First-principles data

When ScFeSi (Pnma, #62) is calculated with r2SCAN meta-GGA, the E_f is -0.61 eV per atom.
In experiments on RbAuS (Cmcm), the volume is 29.63 Å³/atom (diffraction). We ran r2SCAN+rVV10 on RbAuS (Pnma, #62) and found that its mean atomic volume is 32.6 Å3/atom.
When PdSb (P63/mmc) is measured, the volume is 20.10 Å³/atom (diffraction). We ran r2SCAN meta-GGA on sudburyite (PdSb) and found that its mean atomic volume is 20.6 Å3/atom.
We ran r2SCAN meta-GGA on Na3BaMnO5 (P1) and found that its calculated energy band gap is 1.54 eV.
We ran r2SCAN+U on LiNiF4 (Cmc21, #36) and found that its calculated Eg^dir is 1.13 eV.
We ran DFT (PBE) on CrV(BO3)2 (R-3, #148) and found that its crystal density is 4.07 g/cm^3, its decomposition energy (negative if stable) is 19 meV/atom and its crystal binding energy relative to isolated atoms is 6.30 eV per atom.
When MoOsB (Pnma, #62) is calculated with r2SCAN meta-GGA, the crystal density is 13.78 g/cm^3, the decomposition energy (negative if stable) is 251 meV/atom, the crystal binding energy relative to isolated atoms is 6.75 eV per atom and the DOS at the Fermi level is 0.70 per eV per atom.
When SrCaHf2O6 (P21/m, #11) is calculated with r2SCAN meta-GGA, the crystal density is 7.31 g/cm^3, the decomposition energy (negative if stable) is 11 meV/atom and the crystal binding energy relative to isolated atoms is 7.01 eV per atom.
In the lab, BaBiO3 (orthorhombic) shows a density of 7.88 g/cm³. We ran r2SCANh on cubic BaBiO3 (Fm-3m, #225) and found that its calculated Eg^dir is 1.92 eV, its crystal density is 7.91 g/cm^3 and its decomposition energy (negative if stable) is 20 meV/atom.
When Lu2CI2 (P-3m1) is calculated with HSE06 hybrid DFT, the calculated energy band gap is 1.06 eV.
We ran r2SCAN meta-GGA on ScPt2Al (P63/mmc, #194) and found that its crystal density is 11.31 g/cm^3, its decomposition energy (negative if stable) is 15 meV/atom, its crystal binding energy relative to isolated atoms is 5.99 eV per atom and its DOS at the Fermi level is 0.64 per eV per atom.
We ran DFT (PBE) on SrIn2As2 (P63/mmc) and found that its mean atomic volume is 29.3 Å3/atom.
When MgMn2F6 (C2/m, #12) is calculated with r2SCAN meta-GGA, the crystal density is 3.71 g/cm^3 and the crystal binding energy relative to isolated atoms is 4.69 eV per atom.
We ran r2SCAN meta-GGA on CaSc2ON2 (I4/mmm) and found that its mean atomic volume is 12.2 Å3/atom.
When Mn5O8 (C2/m) is measured, the ordered moment is 2.4 μB (for Mn, 9 K, neutron powder diffraction). We ran r2SCAN+U on Mn5O8 (C2/m, #12) and found that its maximum local magnetic moment is 4.27 Bohr magnetons, its magnetization is 0.66 T and its energy of the lowest non-ferromagnetic order relative to the ferromagnetic state is -21 meV per magnetic atom.
When CsLiHgCl4 (Ama2, #40) is calculated with HSE06 hybrid DFT, the calculated Eg^dir is 4.48 eV.
When Sr4ZnRe2O12 (R-3m) is calculated with r2SCAN meta-GGA, the net spin moment is 0.00 μB per atom.
We ran DFT (PBE) on Sc3SnB5 (P-6m2, #187) and found that its shear modulus is 113 GPa and its Young's modulus (Y) is 267 GPa.
When Sr2CuO2F2 (Cmce, #64) is calculated with HSE06 hybrid DFT (remark: from a coarse k-mesh), the HSE06 mean altermagnetic band splitting is 0.002 eV.
We ran r2SCAN meta-GGA on Li14N5 (R-3m, #166) and found that its crystal density is 1.69 g/cm^3, its decomposition energy (negative if stable) is 51 meV/atom, its crystal binding energy relative to isolated atoms is 2.81 eV per atom and its DOS at the Fermi level is 0.19 per eV per atom.
We ran r2SCAN+rVV10 on La(NH2)Te (Pnma) and found that its net spin moment is 0.00 μB per atom.
We ran HSE06 hybrid DFT on TlAu3Se2 (P-3m1, #164) and found that its E_f is -0.20 eV per atom.
We ran DFT (PBE) on Ta4ReOs3 (Im-3m, #229) and found that its E_f is -0.27 eV per atom.
When KAgO2 (Pmmm, #47) is calculated with r2SCAN meta-GGA, the net spin moment is 0.00 μB per atom.
When MnTiBr4 (P-3m1, #164) is calculated with r2SCAN+rVV10, the mean atomic volume is 26.2 Å3/atom.
When NaWO3 (Im-3) is calculated with r2SCAN meta-GGA, the net spin moment is 0.00 μB per atom.
When Fe4N3 (P-43m, #215) is calculated with r2SCAN meta-GGA, the E_f is 0.07 eV per atom.
When 2H-BaNiO3 is calculated with PBE+U, the E_f is -1.71 eV per atom.
We ran DFT (PBE) on BaCO3 (Pmmn) and found that its calculated energy band gap is 4.56 eV.
When BaCrO3 (R-3m, #166) is calculated with r2SCAN meta-GGA, the E_f is -2.65 eV per atom.
When (SeOCl2)2(Cl2) (P-1, #2) is calculated with r2SCAN+D4 (remark: without LO-TO splitting), the highest phonon wavenumber at q = 0 (without LO–TO splitting) is 946 cm^-1.
When Tl2ZnNiF6 (P4/mmm) is calculated with r2SCAN+U, the E_f is -2.27 eV per atom.